| Formula | Symmetry | Method | Remark | Stiffness matrix element C33 [GPa] | Stiffness matrix element C44 [GPa] | Stiffness matrix element C66 [GPa] | experiment |
|---|---|---|---|---|---|---|---|
| chalcopyrite CuGaS<sub>2</sub> | - | r2SCANh | - | 121 | 54.7 | 54.8 | - |
| CuSiO3·H2O | R-3 | DFT-HSE06 | - | 176 | 45.4 | 43.5 | - |
| gamma-Ni<sub>2</sub>SiO<sub>4</sub> | - | DFT-r2SCAN | - | 380 | 105 | 105 | C44 = 106 GPa (spinel, single crystal, 298 K) |
| griceite (LiF) | - | r2SCAN+D4 | - | 143 | 68.0 | 68.0 | C44 = 62.81 GPa (rock salt, single crystal) |
| Ca5(PO4)3F | P63/m | B3LYP | - | 175 | 31.1 | 47.1 | C33 = 185.7 GPa (ultrasonic), C44 = 41.5 GPa (fluorapatite, sonic velocity), C66 = 49.5 GPa (fluorapatite, single crystal, 298 K, natural crystal, ultrasonic pulse superposition) |
| diamond (C) | - | RPBE | - | 1027 | 544 | 544 | C44 = 576.8 GPa (diamond structure) |
| rock-salt ZrN | Fm-3m, #225 | rVV10 | - | 506 | 111 | 111 | C44 = 138 GPa (295 K, neutron scattering) |
| zinc-blende BN | - | vdW-DF3-opt2 | - | 786 | 450 | 450 | C44 = 480 GPa (cubic) |
| ZrNiSn half-Heusler | - | PBE0 | - | 262 | 77.5 | 77.5 | - |
| half-Heusler TiNiSn | F-43m | RPBE | - | 206 | 62.9 | 62.9 | - |
| B27 FeB | - | DFT-HSE06 | - | 313 | 133 | 142 | - |
| cubic CsPbCl<sub>3</sub> | Pm-3m, #221 | RPBE | - | 39.1 | 5.7 | 5.7 | C44 = 5.04 GPa (by ultrasound) |
| MnAl2O4 spinel | Fd-3m | DFT-HSE06 | - | 275 | 114 | 114 | C44 = 124.9 GPa (single crystal, Brillouin scattering) |
| cubic BaZrO<sub>3</sub> | Pm-3m, #221 | B3LYP | - | 298 | 91.0 | 91.0 | - |
| YNi2B2C | I4/mmm | vdW-DF2 | - | 230 | 52.9 | 102 | C33 = 256.1 GPa (77 K, ultrasonic phase method), C44 = 64.4 GPa (single crystal, 300 K, resonant ultrasound spectroscopy), C66 = 142 GPa (300 K, ultrasound) |
| Ca(OH)<sub>2</sub> | P-3m1, #164 | MS2 | - | 40.8 | 9.7 | 35.4 | C33 = 33.6 GPa (portlandite, single crystal, Brillouin spectroscopy), C44 = 12 GPa (single crystal, Brillouin scattering), C66 = 35 GPa (portlandite, single crystal, Brillouin spectroscopy) |
| chalcopyrite AgGaSe<sub>2</sub> | - | DFT-r2SCAN | - | 66.7 | 20.6 | 27.0 | C33 = 70.7 GPa (inelastic neutron scattering), C44 = 21.2 GPa (inelastic neutron scattering), C66 = 24.7 GPa (inelastic neutron scattering) |
| K<sub>2</sub>Cd(CN)<sub>4</sub> | Fd-3m, #227 | revPBE+D3 | - | 18.7 | 2.0 | 2.0 | - |
| LaPdBi | F-43m, #216 | BLYP | - | 99.9 | 23.6 | 23.6 | - |
| C49 ZrSi<sub>2</sub> | - | HSEsol | perhaps far from converged in the k-mesh | 322 | 123 | 127 | - |
| Cd2SiO4 | Fddd | rVV10 | - | 257 | 20.7 | 38.6 | - |
| bcc Fe | - | r2SCAN+D4 | - | 230 | 101 | 101 | C44 = 118 GPa (bcc, single crystal, 298 K) |
| LuNi2B2C | I4/mmm | RPBE | - | 296 | 53.8 | 131 | C33 = 306.8 GPa (77 K, ultrasonic phase method), C44 = 59.7 GPa (77 K, ultrasonic phase method), C66 = 157.1 GPa (77 K, ultrasonic phase method) |
| awaruite (FeNi<sub>3</sub>) | - | PBE0 | - | 260 | 152 | 152 | C44 = 123 GPa (rectangular parallelepiped resonance) |